Simulation summary

DFT-r2SCAN predicts that cubic GaMn (space group Pm-3m) has a net magnetic moment μ of 1.73 Bohr magnetons per atom. DFT-PBEsol predicts that trigonal ZnCoCa2O2Se2 (space group P3m1) (remark: not the ground state) has a net magnetic moment μ of 0.35 Bohr magnetons per atom. DFT (LDA) predicts that tetragonal Ga2CoSe4 (space group I-42m) (+0.75% (001) biaxial strain) has a net magnetic moment μ of 0.00 Bohr magnetons per atom. optB86b-vdW gives 1T-manganese diselenide (+1.5% (0001) biaxial strain) a net magnetic moment μ of 0.94 Bohr magnetons per atom. In the lab, MnSe2 (P-3m1) shows a saturation moment per atom of 1.3 μB (monolayer, film, approximate, MBE-grown on GaSe-seeded GaAs). DFT-HSE06 gives cubic PtCo3N (space group Pm-3m) a net magnetic moment μ of 1.23 Bohr magnetons per atom. r2SCAN+SOC predicts that hexagonal NiPtCo4 (space group P6/mmm) has a net magnetic moment μ of 1.50 Bohr magnetons per atom. PBEsol+SOC predicts that cubic MnSn3O (space group Pm-3m) has a net magnetic moment μ of 0.84 Bohr magnetons per atom. r2SCAN+rVV10 gives L12 Ni3Fe (space group Pm-3m) (-3% uniaxial strain along [110]) a net magnetic moment μ of 1.32 Bohr magnetons per atom. When unstrained Fe0.25Ni0.75 (Pm-3m) is measured, the saturation moment per atom is 1.22 μB (single crystal, 300 K, atomically ordered, volume magnetization). DFT-r2SCAN gives orthorhombic Ga3Ni3Co3Zr2Hf (space group Imm2) a net magnetic moment μ of 0.50 Bohr magnetons per atom. DFT-r2SCAN gives tetragonal AlNi2Pd (space group P4/mmm) (at 7.5 GPa) a net magnetic moment μ of 0.21 Bohr magnetons per atom. PBEsol+SOC gives D019 Co3Mo (space group P63/mmc) a net magnetic moment μ of 0.23 Bohr magnetons per atom. PBEsol+SOC predicts that orthorhombic SnMn2Te4 (space group Cmmm) (remark: not the ground state) has a net magnetic moment μ of 0.00 Bohr magnetons per atom. AM05 gives orthorhombic iron monoaluminide (space group Imma) a net magnetic moment μ of 0.84 Bohr magnetons per atom. DFT-PBEsol predicts that triclinic CuC2N2Se2 (space group P-1) has a net magnetic moment μ of 0.14 Bohr magnetons per atom. DFT-r2SCAN gives cubic CoRuZrSc (space group F-43m) (in the ScZrRuIr lattice) a net magnetic moment μ of 0.13 Bohr magnetons per atom. DFT-r2SCAN predicts that L10 NiFe (space group P4/mmm) has a net magnetic moment μ of 1.77 Bohr magnetons per atom. Experiment gives Fe0.5Ni0.5 (alloy, Fm-3m) a saturation moment per atom of 1.69 μB (experimental value quoted from Swartzendruber et al.). PBEsol+SOC predicts that rhombohedral NiCdC2O6 (space group R-3) has a net magnetic moment μ of 0.20 Bohr magnetons per atom. HISS predicts that tetragonal Al2PbMn (space group I4/mmm) (in the MnGaAl2 lattice) has a net magnetic moment μ of 0.91 Bohr magnetons per atom. r2SCAN+rVV10 gives triclinic MnPSe4 (space group P-1) a net magnetic moment μ of 0.40 Bohr magnetons per atom. DFT-HSE06 gives monoclinic K2RbGd3S6 (space group C2/m) a net magnetic moment μ of 1.75 Bohr magnetons per atom. DFT-r2SCAN gives monoclinic VHfCa2N4 (space group P2/m) (in the Ca2HfTaN4 lattice) a net magnetic moment μ of 0.12 Bohr magnetons per atom. r2SCAN-L gives tetragonal NiCo2Ta (space group P4/mmm) a net magnetic moment μ of 0.21 Bohr magnetons per atom. mBEEF gives cubic NbCr (space group Pm-3m) (in the TiNb lattice) a net magnetic moment μ of 0.44 Bohr magnetons per atom. DFT-HSE06 gives Ti3Pd2Zn (space group P4mm) a net magnetic moment μ of 0.24 Bohr magnetons per atom. DFT (LDA) gives tetragonal ZnCoMn2 (space group P4mm) (+1.5% (100) biaxial strain) a net magnetic moment μ of 1.96 Bohr magnetons per atom. LAK predicts that trigonal InCdCrF6 (space group P312) (in the MoCdInF6 lattice) has a net magnetic moment μ of 0.33 Bohr magnetons per atom. DFT-r2SCAN gives B19 AuTi martensite (-1% (100) biaxial strain) a net magnetic moment μ of 0.56 Bohr magnetons per atom. r2SCAN+rVV10 predicts that Fe2Co (space group I4/mmm) (at 16 GPa) has a net magnetic moment μ of 2.41 Bohr magnetons per atom. DFT-HSE06 predicts that tetragonal Sn2Mn2Y (space group I4/mmm) (in the YMn2Ge2 lattice) has a net magnetic moment μ of 1.56 Bohr magnetons per atom. WC gives rutile vanadium dioxide (space group P42/mnm) (at 4.5 GPa) a net magnetic moment μ of 0.33 Bohr magnetons per atom. r2SCAN+D3(BJ)-ATM gives CdVO3 (space group Cmcm) a net magnetic moment μ of 0.20 Bohr magnetons per atom. Experimentally, CdVO3 (Pnma) has a net moment of 0.2 μB/atom (roughly, at 2 K, by SQUID magnetometry, on a polycrystal). DFT-r2SCAN gives rhombohedral MoLi2NaF6 (space group R-3) a net magnetic moment μ of 0.30 Bohr magnetons per atom.